First-principles data

Crystal; Space group; Case; experiment; Functional; Remark; Highest phonon wavenumber at q = 0 (without LO–TO splitting) [cm-1]
ordered In0.75Ga0.25Sb; Amm2, orthorhombic; -; -; PET-OMat-S (machine-learned potential); without LO-TO splitting; 178
ordered EuS0.5Te0.5; P4/mmm, tetragonal; -; -; MACE-MPA-0 (machine-learned potential); without LO-TO splitting; 154
YMn2Ge2C; P4/mmm; -; -; MACE-MPA-0 (machine-learned potential); without LO-TO splitting; 490
NiAs-type NiTe; P63/mmc, hexagonal; -; -; PBEsol; without LO-TO splitting; 215
TlI; -; two-dimensional structure, under an in-plane biaxial strain of +1.5%; -; rev-vdW-DF2; without LO-TO splitting; 88
ordered PbS0.25Se0.75; P4/mmm, tetragonal; under uniaxial strain of -1.5% in the [001] direction; -; PET-OMat-S (machine-learned potential); without LO-TO splitting; 184
TaNbC2; P-6m2; on the lattice of TaNbN2; -; PET-MAD-S 1.6 (machine-learned potential); without LO-TO splitting; 637
TiN; -; with the lattice vectors of ZrN; -; r²SCAN; without LO-TO splitting; 254
ordered Hg0.5Zn0.5S0.5Te0.5; R3m, rhombohedral; pressurized to 6 GPa; -; r²SCAN; without LO-TO splitting; 334
TiTaRu2; P4/mmm, tetragonal; pressurized to 2 GPa; -; r²SCAN; without LO-TO splitting; 275
BaAl2; Fd-3m, cubic; -; -; PBEsol; without LO-TO splitting; 269
spinel Ni3O4; -; +2% biaxial strain parallel to (001); -; PBEsol; without LO-TO splitting; 632
ordered GeTe0.25Se0.75; R3m, rhombohedral; pressurized to 8 GPa; -; PBEsol; without LO-TO splitting; 186
CoCu2Sn; Pmmn, orthorhombic; -; -; PET-OMat-S (machine-learned potential); without LO-TO splitting; 234
Sr2PbO3; Immm, orthorhombic; -; -; SevenNet-0 (machine-learned potential); without LO-TO splitting; 453
InGaO3 II; -; +1% biaxial strain parallel to (0001); -; PBEsol; without LO-TO splitting; 651
ZrGeO4; P21/c; -; ZrGeO4 (I41/a): highest zone-centre phonon = 802 cm⁻¹ (powder, Raman spectroscopy); rigid-ion Morse (force field); without LO-TO splitting; 961
rutile MgF2; P42/mnm, tetragonal; uniaxial ε_[110] = +1.6%, ε⊥ = 0; unstrained MgF2 (P42/mnm): highest zone-centre phonon = 515 cm⁻¹ (polarized Raman scattering at room temperature); PBE; without LO-TO splitting; 483
LiMgSn; P63/mmc, hexagonal; -; -; PET-OMAD-S (machine-learned potential); without LO-TO splitting; 295
ordered AlSe0.5S0.5; P-6m2, hexagonal; +2.25% biaxial strain parallel to (0001); -; PBE+D3(BJ); without LO-TO splitting; 470
InB3As4; P-43m, cubic; -; -; PET-MAD-S 1.6 (machine-learned potential); without LO-TO splitting; 607
TaGe; F-43m; -; -; r²SCAN; without LO-TO splitting; 245
ordered KBr0.75Cl0.25; Im-3m, cubic; -; -; PBEsol; without LO-TO splitting; 125
CaF2-type NiSi2; -; [001]–[110] shear strain: +1.8%; -; PBEsol; without LO-TO splitting; 337